## Al3DyC3 [P63/mmc]
DFT (r2SCAN) results
shear modulus: 148 GPa
Young's modulus: 344 GPa

## Ga3LaBaO7 [Cmm2]
hybrid DFT (HSE06) results
computed band gap: 5.12 eV

## W12BeZn11O48 [C2]
r2SCANh results
computed band gap: 4.24 eV

## Cs3As2Cl9 [Pnma]
r2SCAN+rVV10 results
binding energy of a hydrogen-like donor: 61.98 meV
orbital radius of a hydrogen-like donor: 8.0 Å
static permittivity that screens a point charge: 16.0

## W2Y2O9 [P21/c]
DFT (r2SCAN) results
bulk modulus: 138 GPa

## Rh4NiY2B4 [Fmmm]
DFT (r2SCAN) results
volume: 13.0 Å³ per atom

## Cr2Y2O7 pyrochlore
DFT (r2SCAN) results
volume: 11.1 Å³ per atom

## Nd2SiS [Cmcm]
r2SCAN+rVV10 results
remark: 4f moments left out
net magnetic moment: 0.00 μB per atom

## Sc8SbSi7O28 [Cm]
r2SCAN0 results
computed band gap: 3.21 eV

## Sr2PbAs2O8(0001) surface [R-3m]
DFT (PBEsol) results
surface energy: 0.59 J/m²

## Nb2ZrB4 [Immm]
DFT (r2SCAN) results
bulk modulus: 262 GPa

## sulvanite-type Cu3TaSe4 [P-43m]
DFT (r2SCAN) results
density: 6.27 g/cm³
energy above competing phases: -90 meV/atom
cohesive energy: 4.32 eV/atom

## Nb5TiC6 [C2/m], ion: C, by: vacancy, directions: 1
a learned potential (on structures that it relaxed and DFT didn't) results
migration barrier for C by vacancies along the easiest path, by a learned potential: 3.80 eV

## TiMnBa4O8 [Cmmm]
r2SCAN+U results
bulk modulus: 112 GPa

## HfZrCu2Ga2 [Pmc21]
DFT (r2SCAN) results
remark: the magnetic order is undecided
net magnetic moment: 0.08 μB per atom

## NiTi [P4/mmm], without spin polarization
DFT (r2SCAN) results
formation energy: -0.34 eV per atom
lab value: NiTi (phase not stated): formation enthalpy = -15.9 kcal/mol (298 K)

## Ir2BaO6 [R3]
DFT (r2SCAN) results
net magnetic moment: 0.00 μB per atom

## SnSc2Y [Cmcm]
DFT (r2SCAN) results
shear modulus: 42 GPa
Young's modulus: 104 GPa

## Sr5Si2P [I4/mcm]
r2SCAN+rVV10 results
remark: with most of the surface rearranged
elongation of the equilibrium shape: 1
flatness of the equilibrium shape: 1.27
share of the equilibrium shape on its main form of face: 49 %
mean surface energy of the equilibrium shape: 0.70 J/m²
formation energy of a 5 nm particle: -0.540 eV per atom
sphericity of the equilibrium shape: 0.94

## foordite Nb2SnO6
r2SCAN+rVV10 results
density: 5.75 g/cm³
energy above competing phases: -32 meV/atom
cohesive energy: 6.43 eV/atom

## InTi2N MAX phase, neutral indium vacancy, indium chemical potential at its upper limit
DFT (r2SCAN) results
formation energy: 1.72 eV

## Ba2IrO4 [I4/mmm]
r2SCAN+rVV10 results
density: 8.31 g/cm³
energy above competing phases: 7 meV/atom
cohesive energy: 5.54 eV/atom
states at Fermi level: 0.35 per eV per atom

## InV2C [P63/mmc]
DFT (PBEsol) results
shear modulus: 114 GPa
Young's modulus: 281 GPa

## Sc6GeTe5 [P-62m]
DFT (r2SCAN) results
formation energy: -1.31 eV per atom

## Ge2SeS [Pmc21]
r2SCAN+D4 results
density: 4.70 g/cm³
energy above competing phases: 23 meV/atom

## Cd2GeS4 [I-42m]
DFT (r2SCAN) results
shear modulus: 14 GPa
Young's modulus: 37 GPa

## Gd2S3-type Sc2O3 [Pnma]
DFT (r2SCAN) results
shear modulus: 82 GPa
Young's modulus: 213 GPa
lab value: Sc2O3 (Ia-3): Young's modulus = 229 GPa (powder, sonic resonance); Sc2O3 (cubic, Ia-3): shear modulus = 90 GPa (293 K)

## SbB3O6 [C2]
r2SCAN+rVV10 results
shear modulus: 44 GPa
Young's modulus: 108 GPa

## SnMgCu2S4 [I-4]
DFT (r2SCAN) results
bulk modulus: 71 GPa

## ordered TiIn0.2Al0.8 [P4/mmm]
DFT (r2SCAN) results
shear modulus: 71 GPa
Young's modulus: 177 GPa

## GaCu2Y3(01-13) surface [P-3m1]
r2SCAN+rVV10 results
surface energy: 1.39 J/m²

## BiPbAgTe3(11-20) surface [P3m1], slab: large
DFT (r2SCAN) results
adsorption energy of OOH by r2SCAN: 3.65 eV